At the AM05 level, TiTa5Ni2 [P-4m2] shows a mean atomic volume of 16 A^3/atom.
At the PBEsol level, Ba2Ca2SbBiS [I4mm] shows a formation enthalpy of -1.4 eV/atom.
At the HSEsol level, a (100) film of CaPd4In2 (slab thickness of about 12 Å, indexed in the ordered cell, Ca atoms nearest the surface replaced with Mg) shows a work function Φ of 4.2 eV.
At the r²SCAN+rVV10 level, Co2P2O7(010) [P2_1/c] (slab thickness = 14.5 Å) (remark: not the ground state) shows a computed band gap of 1.4 eV.
According to evGW0@r²SCAN, a neutral Te vacancy (V_Te) (next to 1 Be) in BeCd4Te5 [Imm2] (30 atoms/cell) has a computed largest energy gap near the Fermi level of 1.959 eV and a computed gap between the highest occupied and lowest unoccupied levels of 1.959 eV.
At the r²SCAN+D3(BJ) level, a sheet of TiSe2 [P6_3/mmc] (3 layers thick) shows a mean NN distance of 2.554 angstrom, a vertical height h between the lowest and highest atoms of 15.36 angstrom and a mean layer spacing of 6.146 angstrom.
At the HISS level, ZrMoN2(10-10) [P31m] (slab thickness = 10.6 Å) shows an E_vac − E_CBM of 3.1 eV.
According to LDA, the (11-20) surface of PtCoGe [P3m1] (8.1 Å film) has a net magnetic moment μ of 0.4 Bohr magnetons per atom.
According to PBEsol+DMFT, Co2Ni3Al2 [C2/m] has a largest long-lived d-shell local moment in the paramagnetic state of 0.656 Bohr magnetons, a maximum short-time (τ = 0) d-shell moment of 1.532 Bohr magnetons and a quasiparticle mass renormalisation of 1.932.
At the HISS level, AgIn5(110) [P4/mmm] (slab thickness = 9.2 Å) (remark: doubtful) shows a D(E) averaged from about 0.2 eV below to about 0.2 eV above EF of 0.369 states/eV per atom.
According to HSE06, Sc2CuGe2 [C2/m] (remark: doubtful: it includes the strain energy of another functional's geometry) has a formation enthalpy of -0.7 eV/atom.
According to r²SCAN+D3(BJ), a neutral Te-on-Ti antisite defect (Te_Ti) in Ti3VTe8 [R-3m] (24-atom cell, μi = μi(pure element)) has a defect formation energy of 3.6 eV.
At the PBEsol+DMFT level, Al substituting for Zn in Cr4ZnC2P [P-6m2] (1 in 4) shows a largest long-lived d-shell local moment in the paramagnetic state of 0.622 Bohr magnetons and a maximum short-time (τ = 0) d-shell moment of 2.103 Bohr magnetons.
According to HSE12s, a Ge-on-Al substitution (Ge_Al) in Sr2FeAlO6 [P4/mmm] (substitution level 1/4) has a largest local spin magnetic moment μ_spin of 3.563 Bohr magnetons.
At the r2SCAN level, a neutral In vacancy (V_In) in InGaNAs [Pmm2] (32 atoms/cell) shows a largest atomic shift in the host crystal of 0.543 angstrom.
At the r2SCAN level, a Pb-on-Al substitution (Pb_Al) in InGa2AlAs4 [Pm] (substitution level 1/4) shows an a of 7.150 angstrom, a unit cell dimension b of 4.124 angstrom, a c of 7.157 angstrom, an average distance from the dopant site to its 4 nearest neighbors of 2.755 angstrom and a change in cell volume per atom of 3.000 %.
According to r2SCAN, a neutral Sb vacancy (site 1 of 2) in Sr8Sb5S [I-4] (28-atom cell) has a mean outward displacement of first-shell atoms from the defect site of 0.119 angstrom and a largest atomic shift in the host crystal of 0.205 angstrom.
At the HSEsol level, CsAuS [Cmcm] shows a computed largest energy gap near the Fermi level of 2.698 eV and a computed gap between the highest occupied and lowest unoccupied levels of 2.698 eV.
According to PBEsol, Ag2Sn2SiGeSe8 [C2] (remark: doubtful: the cell and its end members may not have kept one structure) has an energy of mixing ΔE_mix (reference states: AgSnSiSe4 and AgSnGeSe4, both in space group I-4) of 0.138 meV atom⁻¹.
According to WC, the (0001) surface of Ca4Pt3 [R-3m] (7.9 Å film) has a D(E) averaged from about 0.2 eV below to about 0.2 eV above EF of 0.291 states/eV per atom.
At the r2SCAN level, Hf2RuSi2(100) [P4/mbm] (slab thickness = 15.6 Å) shows a work function Φ of 4.2 eV.
At the HSE12s level, a (100) film of Mn5Ge (thickness of about 7 Å, with substitution of the outermost Mn by Cu) (remark: doubtful) shows a work function Φ of 4.5 eV.
According to r2SCAN, scheelite-type SrMoO4 has an a of 5.420 angstrom, a c of 11.98 angstrom, a ρ_calc of 4.671 g/cc, a mean NN distance of 1.912 angstrom and an average bond length from Sr to its 8 closest atoms of 2.600 angstrom. When it is measured, a = 5.391, c = 12.012 Å (tetragonal scheelite, 300 K, powder XRD) and the density is 4.662 g/cm³ (298 K).
At the GAM level, MnPt3Sb8 [R-3] (remark: not the ground state; doubtful: it includes the strain energy of another functional's geometry) shows a formation enthalpy of -0.1 eV/atom.
At the HSE06 level, KRhTe2 [R3m] shows a computed band gap of 1.0 eV.
At the DD-PBE0 level, a Sb-on-Mg substitution (Sb_Mg) (site 2 of 2) in Mg2ZnS3 [Cc] (substitution level 1/12) shows a computed largest energy gap near the Fermi level of 1.802 eV, a computed gap between the highest occupied and lowest unoccupied levels of 1.802 eV, a net spin magnetic moment per cell of 1 Bohr magnetons and a largest local spin magnetic moment μ_spin of 0.335 Bohr magnetons.
According to LDA, a neutral Ga vacancy (V_Ga) (site 2 of 2) in In5Ga2AlN8 [P3m1] (48 atoms/cell) (remark: doubtful: the moment doesn't fit the electron count, so bands are partly filled on this k-mesh) has a net spin magnetic moment per cell of 2.873 Bohr magnetons and a largest local spin magnetic moment μ_spin of 0.463 Bohr magnetons.
At the r²SCAN+SOC level, Ta substituting for Hf in MgHfZrZn [P4mm] (1 in 8) shows a D(E) averaged from about 0.4 eV below to about 0.4 eV above EF of 0.683 states/eV per atom.
At the TM level, a neutral O interstitial (O_i) in Pt5Ag7 [Pm] (36-atom supercell, Pt-rich conditions) (remark: doubtful: it includes the strain energy of another functional's geometry) shows a defect formation energy of 1.1 eV.
At the HSE06 level, a neutral Si-on-Mo antisite defect (Si_Mo) in Ti4MoSi3 [Cmmm] (32-atom cell, μi = μi(pure element)) (remark: doubtful: it includes the strain energy of another functional's geometry) shows a defect formation energy of 0.8 eV.
According to PBEsol, CoCu8(100) [I4/mmm] (slab thickness = 11.3 Å) has a work function Φ of 4.6 eV.
At the HSE06 level, a N-on-C substitution (N_C) in UB2C [R-3m] (substitution level 1/6) (remark: doubtful: it includes the strain energy of another functional's geometry) shows a substitution energy E_sub of -1.5 eV.